Calculated properties

Experiment gives FeF2 (amorphous) a saturation moment per atom of 1.3 μB (film, approximate; saturated at high field, below 21 K, magnetization). rutile-type iron(II) fluoride (under uniaxial strain of +0.5% in the [001] direction) was studied in r²SCAN0, where its total magnetic moment per atom equals 0.00 μB per atom.
SnPtSe4 (P-3m1) (-1.5% biaxial strain in the (0001) plane) was studied in rVV10, where its volume per atom equals 24.1 Å³ per atom.
A 2D form of CdI$_{2}$ (cadmium iodide) was studied in r²SCAN+rVV10, where its ionization potential equals 6.64 eV.
Experiment gives NiF2 (P42/mnm) a shear modulus of 45.9 GPa, a Poisson's ratio of 0.331 (rutile, 300 K, Hill average from single-crystal elastic constants, ultrasonic pulse), a longitudinal speed of sound of 6.147 km/s (rutile, 300 K, isotropic Hill average from single-crystal elastic constants, ultrasonic pulse), a transverse speed of sound of 3.088 km/s (rutile, 300 K, isotropic Hill average from single-crystal elastic constants, ultrasonic pulse) and a Debye temperature of 461.9 K (rutile, 300 K, from elastic constants, from Hill average sound velocities at room temperature, ultrasonic pulse). Within PET-OMat-S (machine-learned potential), rutile nickel fluoride (P4$_{2}$/mnm) is found to have a G$_{H}$ of 45.59 GPa, a VRH Young's modulus of 120.1 GPa, a ν$_{H}$ of 0.317, an aggregate compressional wave velocity V$_{P}$ of 6.045 km/s, a shear sound speed (polycrystalline) of 3.131 km/s and a θ$_{D}$ from elastic constants of 462.2 K.
Experiment gives GaP (F-43m) a highest zone-centre phonon of 367.3 cm⁻¹ (zinc blende, 300 K, Raman scattering). GaP (gallium phosphide) was studied in DFT (PBEsol) (remark: without LO-TO splitting), where its ω$_{max}$(Γ) equals 355 1/cm.
MgMn (Pm$\bar{3}$m) was studied in DFT-LDA (remark: not the ground state; doubtful), where its N(E) within ~0.2 eV of E$_{F}$ equals 0.855 states/eV per atom, its mean carrier speed at the Fermi energy equals 3.095 10⁵ m/s and its spin polarization near the Fermi level equals -33.54 %.
GeSc$_{4}$Te$_{7}$ (P$\bar{3}$m1) was studied in PET-MAD-S 1.6 (machine-learned potential) (remark: doubtful: it includes the strain energy of another functional's geometry), where its formation energy from the elements equals -1.16 eV per atom.
PbSiGe$_{2}$ (Pmm2) was studied in DFT-LDA, where its N(E) within ~0.2 eV of E$_{F}$ equals 0.042 states/eV per atom.